Crystal & Symmetry & System & Theory & Volume [Å3/atom] & measured \\
\hline
La$_2$O$_2$Se (lanthanum oxyselenide) & I4/mmm & -1% biaxial strain in the (001) plane & MS1 & 20.4 & unstrained La2O2Se (P-3m1): volume = 20.44 Å³/atom (diffraction) \\
LaAlIn$_2$O$_6$ & R$\bar{3}$ & - & LDA & 13.4 & - \\
CuIn$_4$AlS$_8$ & P$\bar{4}$2m & - & PET-OMat-S (machine-learned potential) & 24.9 & - \\
Sr8Sb3As & Amm2 & - & r2SCAN & 36.7 & - \\
CaCo2SiP & Fmm2 & - & rev-vdW-DF2 & 14.2 & - \\
hcp elemental iron & - & +0.75% biaxial strain in the (11-20) plane & HSE06 & 9.7 & unstrained Fe (Im-3m): volume = 11.84 Å³/atom (diffraction) \\
NbPdGe & I4/mmm & - & r2SCAN & 16.0 & - \\
ordered Sr$_{0.5}$Ca$_{0.5}$YAu$_2$Zn$_2$ & C2/m & -1.2% biaxial strain in the (001) plane & MACE-MPA-0 (machine-learned potential) & 22.6 & - \\